When monoclinic BaPuV2O8 in #12 is calculated with HSE06, the calculated Eg is 3.3 eV.

We ran r2SCAN on tetragonal PdAg2F in #123 and found that its calculated Eg is 0.0 eV.

We ran HSE06 on orthorhombic tellurium in #58 and found that its calculated Eg is 0.0 eV. As measured, Te (helical chains) has a band gap of 0.33 eV.

We ran r²SCAN+rVV10 on Cs2TaI5Cl in I4mm and found that its calculated Eg is 0.5 eV.

We ran HSE06 on orthorhombic Al2GeSe4 in #66 and found that its calculated Eg is 2.2 eV.

When cubic LiSc5S8 in #216 is calculated with HSE06, the calculated Eg is 2.8 eV.

We ran HSE06 on C17H17ClN2O in P-1 and found that its calculated Eg is 3.7 eV.

When rhombohedral SrMo6Te8 in #148 is calculated with HSE06, the calculated Eg is 0.0 eV.

We ran HSE06 on Rb5PdAuO2 in P4/mmm and found that its calculated Eg is 0.7 eV.

When rhombohedral Ti3N2 in #167 is calculated with HSE06, the calculated Eg is 0.0 eV.

When monoclinic Ca2MnTaO6 in #14 is calculated with HSE06, the calculated Eg is 1.9 eV.

When trigonal PdGeTeO6 in #163 is calculated with HSE06, the calculated Eg is 3.4 eV.

We ran HSE06 on triclinic SrWN3 in #1 and found that its calculated Eg is 2.0 eV.

We ran r2SCAN on CaAg3Al2 in P6/mmm and found that its calculated Eg is 0.0 eV.

We ran HSE06 on tetragonal CaLaH5 in #109 and found that its calculated Eg is 1.6 eV.

When hexagonal Sr3RhN3 in #176 is calculated with HSE06, the calculated Eg is 0.1 eV.

We ran GW (G₀W₀@r²SCAN) on orthorhombic scandium vanadate in #63 and found that its calculated Eg is 5.2 eV. Measurements on ScVO4 (I41/amd) find an optical gap of 3.49 eV (77 K, lowest band of the luminescence excitation spectrum).

When trigonal LaCrSnO6 in #163 is calculated with HSE06, the calculated Eg is 2.0 eV.

When orthorhombic ZrTi5Ru6 in #71 is calculated with r2SCAN, the calculated Eg is 0.0 eV.

We ran HSE06 on monoclinic CsCdMnCl6 in #5 and found that its calculated Eg is 2.0 eV.

We ran HSE06 on monoclinic iron(II) selenide in #13 and found that its calculated Eg is 1.0 eV.

We ran HSE06 on ZrV2Te6 in C2/m and found that its calculated Eg is 0.0 eV.

We ran HSE06 on Zn2InSbO6 in R3 and found that its calculated Eg is 3.1 eV.

When tetragonal Cu4Zn5 in #139 is calculated with r2SCAN, the calculated Eg is 0.0 eV.

When monoclinic LaZnCl5 in #15 is calculated with HSE06, the calculated Eg is 6.0 eV.

We ran HSE06 on orthorhombic BaCrS3 in #62 and found that its calculated Eg is 0.0 eV.

We ran HSE06 on tetragonal Cs2AuF4 in #123 and found that its calculated Eg is 2.9 eV.

We ran r2SCAN on orthorhombic Zr3Rh5 in #63 and found that its calculated Eg is 0.0 eV.

We ran HSE06 on orthorhombic Ag4BrCl2F in #31 and found that its calculated Eg is 2.1 eV.

We ran HSE06 on alpha-NiS in P63/mmc and found that its calculated Eg is 2.2 eV. In experiments on it, the band gap is 0.15 eV (hexagonal NiAs-type, low-temperature phase, single crystal, optical reflectivity).

When cubic Rh2HfGa in #225 is calculated with r2SCAN, the calculated Eg is 0.0 eV.

We ran r2SCAN on tetragonal Ti5Tc4Cu in #123 and found that its calculated Eg is 0.0 eV.